First-principles data

Compound, Space group, Method, Remark, top zone-centre optical mode [1/cm], lab value
BN, "F4̄3m, No. 216", r2SCAN+D3(BJ), without LO-TO splitting, 1052, "highest zone-centre phonon = 1056 cm⁻¹ (zinc blende (cubic), Raman scattering)"
zinc telluride (ZnTe), "P6₄22, No. 181", GGA-PBE, without LO-TO splitting, 184, "ZnTe (zinc blende, F-43m): highest zone-centre phonon = 177 cm⁻¹ (single crystal, 300 K, off-resonance Raman)"
Li2HOI, Pnma, GGA-PBE, without LO-TO splitting, 3563, -
Mo₃SnS₄Se₄, "Pmm2, No. 25", GFN1-xTB (tight binding), doubtful: it relaxed to a cell whose proportions differ from the given one's by over 8%; without LO-TO splitting, 362, -